| Formula | Space group | Case | Theory | Remark | Result | observed |
|---|---|---|---|---|---|---|
| BeZn2Ge3As6 | C2 | - | DFT-HSE06 | doubtful | calculated band gap E_g 0.34 eV | - |
| TaPdCu₄ | #216 | - | DFT-PBEsol | - | N(E) within ~0.2 eV of E_F 0.580 states/eV per atom; Voigt–Reuss–Hill shear modulus 92.31 GPa; Young's modulus E in the Hill approximation 240.9 GPa; elastic stiffness constant C11 324.4 GPa; elastic stiffness constant C12 146.7 GPa; elastic stiffness constant C44 94.70 GPa | - |
| CsRbSrCaAs₂ | #25 | - | DFT-PBEsol | - | volume 37.0 Å³ per atom | - |
| Ni₂CuSn | #139 | (001) plane strained biaxially by +2% | r2SCAN+rVV10 | - | N(E) within ~0.2 eV of E_F 0.581 states/eV per atom; mean Fermi speed 5.281 10⁵ m/s; E_strained − E_unstrained 1.503 meV atom⁻¹; mean in-plane normal stress in the tension-positive convention 0.640 GPa | - |
| Al₂Ge | #164 | - | r2SCAN+D3(BJ) | - | volume 18.9 Å³ per atom | - |
| Mg₂AgZnHg₂ | #12 | - | DFT-HSE06 | - | isotropic aggregate V_S 1.742 km s⁻¹; Debye temperature Θ_D from the average sound velocity 213.3 K | - |
| LaGe2Al2 | I4/mmm | - | DFT-PBEsol | - | N(E) within ~0.2 eV of E_F 0.454 states/eV per atom; polarization-averaged intraband plasma energy 5.481 eV; basal-plane Drude plasma energy ħω_p 4.300 eV; free-carrier plasma energy in the c direction 7.289 eV; (ρλ)_avg over directions 12.32 10⁻¹⁶ Ω m²; product of resistivity and electron mean free path in the ab plane 18.86 10⁻¹⁶ Ω m² | - |
| ZrWSn2Se4S4 | P-1 | - | DFT-HSE06 | - | N(E) within ~0.4 eV of E_F 0.302 states/eV per atom | - |
| ScNbAl₄ | #216 | - | PET-OMat-S (machine-learned potential) | - | Voigt–Reuss–Hill shear modulus 91.96 GPa; Young's modulus E in the Hill approximation 215.9 GPa; elastic stiffness constant C11 234.4 GPa; elastic stiffness constant C12 48.38 GPa; elastic stiffness constant C44 91.25 GPa; ν_VRH 0.174 | - |
| Ca2AgY | P4mm | - | PET-OMAD-S (machine-learned potential) | - | Voigt–Reuss–Hill shear modulus 16.85 GPa; Young's modulus E in the Hill approximation 42.61 GPa; elastic stiffness constant C11 58.18 GPa; elastic stiffness constant C12 18.07 GPa; elastic stiffness constant C13 20.21 GPa; elastic stiffness constant C33 41.11 GPa | - |
| Cu₂Ga₂Se₃S | #5 | pressure: 3 GPa | PET-OMat-S+D3(BJ) (machine-learned potential) | without LO-TO splitting | highest-frequency Γ mode without LO–TO splitting 347 1/cm | - |
| 1T-titanium ditelluride | - | +3% [1-100]/[11-20] shear strain | rVV10 | - | wavenumber of the lowest-lying optical phonon at the Brillouin zone centre (negative if imaginary) 94.43 1/cm | - |
| CsLiAuBi | #40 | - | evGW0@PBEsol | - | calculated lowest direct band-gap energy E_dir 0.659 eV | - |
| Mg2Al5In | C222 | - | DFT-PBEsol | - | B_0 64 GPa | - |
| SnGeSiO6 | P312 | - | G0W0+BSE | - | n_BSE(589 nm) 1.950 | - |
| CaF2 | Fm-3m | - | PET-MAD-S 1.6 (machine-learned potential) | - | volume 13.5 Å³ per atom | volume = 13.59 Å³/atom (diffraction) |